Simulation summary

| Compound | Symmetry | Case | lab value | Theory | Remark | Highest zone-center phonon frequency [cm-1] |
|---|---|---|---|---|---|---|
| Ga2AlPAs2 | P3m1 | - | - | GFN1-xTB (tight binding) | without LO-TO splitting | 363 |
| ordered In0.5Al0.5N | R-3m | +1% biaxial strain in (0001), no Poisson relaxation | - | DFT-PBEsol | without LO-TO splitting | 590 |
| Be3ZnO3S | Pm | - | - | AM05 | doubtful; without LO-TO splitting | 847 |
| Ca3BAsO3 | P63/mmc | - | - | MACE-MPA-0 (machine-learned potential) | without LO-TO splitting | 1246 |
| intermetallic TiW | Cmmm | +2% (001) biaxial strain | - | PET-OMat-S (machine-learned potential) | without LO-TO splitting | 215 |
| SnCdSTe | R3m | - | - | DFT-PBE | without LO-TO splitting | 161 |
| intermetallic TaNi2 | I4/mmm | under 10 GPa pressure | - | DFT-PBEsol | doubtful: differences from other cells or methods may come from unequal k-meshes, smearings or other settings; without LO-TO splitting | 271 |
| zincite (ZnO) | - | under uniaxial strain of +1% in the [11-20] direction, other dimensions fixed | ZnO (P63mc): highest zone-centre phonon 552 cm⁻¹ (the silent B1 mode, at 10 K, by inelastic neutron scattering, on a single crystal) | PET-MAD-S 1.6 (machine-learned potential) | without LO-TO splitting | 537 |
| α-SnS | Pnma | +1.2% (100) biaxial strain | - | rVV10 | without LO-TO splitting | 270 |
| tin sulfide (SnS2) | I-42d | - | SnS2 (P-3m1): highest zone-centre phonon 339 cm⁻¹ (single crystal, room-temperature far-infrared reflectivity) | PET-OMat-S+D3(BJ) (machine-learned potential) | doubtful: it relaxed to a cell whose proportions differ from the given one's by over 8%; without LO-TO splitting | 345 |
| ordered AlP0.25As0.75 | P3m1 | - | - | SevenNet-0 (machine-learned potential) | without LO-TO splitting | 398 |
| orthorhombic LiInS2 | - | sheared by +1.5% between the [100] and [010] axes | LiInS2 (Pna21): highest zone-centre phonon 400 cm⁻¹ (at room temperature, by infrared reflectivity, on a single crystal) | MACE-MPA-0 (machine-learned potential) | without LO-TO splitting | 371 |
| trigonal Se | - | +1.6% biaxial strain in (10-10), no Poisson relaxation | unstrained Se (trigonal, P3121): highest zone-centre phonon 237 cm⁻¹ (A1 mode, Raman scattering) | PBEsol+D3(BJ) | without LO-TO splitting | 188 |
| ScAlO3 | R3m | - | - | DFT-PBE | without LO-TO splitting | 652 |
| Pd3P2S8 | P-3m1 | -1.5% biaxial strain in (0001), no Poisson relaxation | unstrained Pd3P2S8 (P-3m1): highest zone-centre phonon 720 cm⁻¹ (Raman) | PBE+D3(BJ) | without LO-TO splitting | 701 |
| ordered GaSe0.5S0.5 | R3m | - | GaSe0.5S0.5 (alloy, layered hexagonal, P63/mmc): highest zone-centre phonon 340 cm⁻¹ (Raman spectroscopy) | PET-OMAD-S+D3(BJ) (machine-learned potential) | without LO-TO splitting | 340 |
| ordered Mg0.5Zn0.5O | P-3m1 | uniaxial [11-20] strain of -2.4% | - | PET-MAD-S 1.6 (machine-learned potential) | without LO-TO splitting | 680 |
| intermetallic RuNi2Pb | Fm-3m | - | - | DFT-PBEsol | without LO-TO splitting | 178 |
| zirconium nitride (ZrN) | Fm-3m | in the NbN lattice | - | MACE-MPA-0 (machine-learned potential) | without LO-TO splitting | 517 |
| copper yttrium tin sulfide (CuY2SnS6) | P-6m2 | - | - | PET-OMat-S (machine-learned potential) | without LO-TO splitting | 391 |
| Co3Pd | P-6m2 | - | - | PET-OMat-S (machine-learned potential) | without LO-TO splitting | 279 |
| yttrium tin nitride (Y3Sn6N11) | P4bm | - | - | PET-OMAD-S (machine-learned potential) | without LO-TO splitting | 862 |
| WMo3S5Se3 | Pm | sheared by +4.5% between the [010] and [001] axes | - | GFN1-xTB (tight binding) | doubtful: it relaxed to a cell whose proportions differ from the given one's by over 8%; without LO-TO splitting | 404 |
| hcp Ni | P63/mmc | - | - | DFT-PBEsol | without LO-TO splitting | 306 |
| niobium titanium nitride (NbTiN2) | P-6m2 | - | - | PET-OMAD-S (machine-learned potential) | without LO-TO splitting | 685 |
| InAlPSb | Pmm2 | +3% shear strain between [010] and [100] | - | MACE-MPA-0 (machine-learned potential) | without LO-TO splitting | 360 |
| ordered Hf0.75Zr0.25O2 | P1 | - | - | MACE-MPA-0 (machine-learned potential) | without LO-TO splitting | 694 |
| hafnium molybdenum nitride (HfMoN2) | P-6m2 | -4.5% (0001) biaxial strain | - | PET-OMAD-S (machine-learned potential) | without LO-TO splitting | 722 |
| barium lead manganese oxide (Ba3PbMn4O12) | P-3m1 | - | - | PET-OMat-S (machine-learned potential) | not the ground state; without LO-TO splitting | 654 |
| intermetallic Ca3Mg | Fm-3m | - | - | PET-OMat-S (machine-learned potential) | without LO-TO splitting | 175 |
| ordered Zr0.75Hf0.25O2 | P-43m | - | - | DFT-PBEsol | without LO-TO splitting | 720 |
| GeS | - | sheet, -1% biaxial strain in its plane | - | MACE-MPA-0 (machine-learned potential) | without LO-TO splitting | 302 |